DFT results

Sc2Co3Si (space group P63/mmc, no. 194) / PBE / net moment 0.00 μB per atom
LiBeN (space group I4/mcm, no. 140) / r2SCAN / volume 10.6 Å³ per atom [measured: LiBeN (P21/c): volume 8.58 Å³/atom (diffraction)]
BeAl2VO6 (space group P212121, no. 19) / r2SCAN+U / shear modulus 143 GPa / Young's modulus 357 GPa
berndtite (SnS2) (space group P-3m1, no. 164) / r2SCAN / density 4.14 g/cm³ / cohesive energy 3.55 eV/atom [measured: density 4.5 g/cm³ (berndtite, synthetic), cohesive energy 3.49 eV per atom (heats of formation)]
Mg5Ag (space group Pmmn, no. 59) / r2SCAN / density 3.08 g/cm³ / energy above competing phases 30 meV/atom / cohesive energy 1.97 eV/atom / states at Fermi level 0.28 per eV per atom
Nd3O3(BO3) (space group Cmc21, no. 36) / PBE / volume 14.6 Å³ per atom
Hg4SiS6 (space group Cc, no. 9) / r2SCANh / energy of formation -0.39 eV per atom
NiVF4 (space group Cmmm, no. 65), start: HSE06 / DFT (HSE06) / band gap of the HSE06 run from which G0W0 starts 2.49 eV
KAgF4 (space group I4/mcm) / r2SCAN+rVV10 / energy of formation -1.95 eV per atom
MnCo4P (space group Pmn21, no. 31) / r2SCAN / largest atomic moment 3.66 μB / magnetisation 1.72 T / size of the spin polarisation at Fermi level 17 % / lead of parallel spins over the best other order 43 meV per magnetic atom
K3BP2 (space group I4/mmm, no. 139) / r2SCAN+rVV10 / bulk modulus 25 GPa
Ca2BiF7 (space group Imm2), compare: mixture / PBEsol against the same mixture / energy in PBEsol above the mixture of its competing phases 60 meV per atom
LaBiThSe2 (space group Pnma, no. 62) / r2SCAN+rVV10 / net moment 0.00 μB per atom
RbCrCl3 (space group C2/m, no. 12) / r2SCAN+U+rVV10 / volume 25.9 Å³ per atom
B2 EuTe / r2SCAN / bulk modulus 39 GPa [measured: EuTe (Fm-3m): bulk modulus 40 GPa (298 K)]
YSbSi2Se6 (space group R3, no. 146) / rev-vdW-DF2 / net moment 0.00 μB per atom